DFT results

Formula, Symmetry, Case, Functional, Result, measured
Bi3 O2 Se3, No. 139, fluorine replacing selenium, the study of a defect in DD-RSH-CAM (with r2SCAN+rVV10's lattice and size correction), E_A − E_VBM of the defect (DD-RSH-CAM) 0.10 eV; depth of the deepest CTL from the closest band edge (DD-RSH-CAM functional) 0.10 eV, -
In2Ti5N3, R-3m, (01-12) surface, DFT (r2SCAN), *CO adsorption energy ΔE from r2SCAN -1.704 eV, -
Ba1 In4, No. 139, (101)-oriented surface, DFT (r2SCAN), surface energy 0.6 J/m^2, -
pyrochlore Y2Ru2O7, -, -, hybrid DFT (HSE06), theoretical bandgap 1.6 eV, -
As32 Be15 Si16 Sn1, No. 82, -, r2SCANh, mass density 4.21 g cm⁻³; energy relative to the most stable decomposition products 45 meV/atom, -
Fe1 Ni2 Se4, No. 12, -, DFT (r2SCAN), maximum atomic magnetic moment μ_max 3.33 Bohr magnetons; spontaneous magnetization 0.16 T; abs(P(E_F)) 62 %; energy change from FM to the most stable non-FM ordering 26 meV per magnetic atom, -
Nb1 Te3, No. 11, (10-2)-oriented surface, r2SCAN+rVV10, work function Φ 4.7 eV, -
LaGeBO5, P31, -, hybrid DFT (HSE06), mean atomic volume 12 Å3/atom, volume = 12.23 Å³/atom (diffraction)